Computed values

With HSE, we obtain for ZrIr2Co in P4/mmm a bulk modulus B of 266 GPa.
With r²SCAN, we obtain for Co3AgNb2 in R-3m a volume of 14 Å^3/atom.
Calculations on Fe3N2 in R-3c with SevenNet-0 (machine-learned potential) yield an arithmetic mean of the Voigt and Reuss shear moduli of 38.10 GPa, a Hill Young's modulus E_H of 106.6 GPa, a C11 of 229.7 GPa, a C12 of 171.1 GPa, a C13 of 151.8 GPa and a C33 of 191.2 GPa.
With HSE06+D3, we obtain for krypton in Im-3m a calculated smallest direct gap of 8.641 eV. Experimentally, Kr (solid, Fm-3m) has a band gap of 11.61 eV.
With GFN1-xTB (tight binding), we obtain for brookite (titanium(IV) oxide) (remark: doubtful) a CBM effective mass of 2.80 m_e. When TiO2 (anatase, I41/amd) is measured, the electron mass is 1 m_e (approximate).
Calculations on In4N2PAs in P3m1 with MS-PBEl yield a formation energy from the elements of 0.2 eV atom⁻¹.
With HISS, we obtain for Pt6MoCr in P-6m2 a calculated band gap E_g of 0.0 eV.
Calculations on SrNbO3 in P63mc (at 15 GPa) with r2SCAN+rVV10+SOC yield a volume of 12 Å^3/atom. Experiment gives SrNbO3 (Pnma) at ambient pressure a volume of 13.07 Å³/atom (diffraction).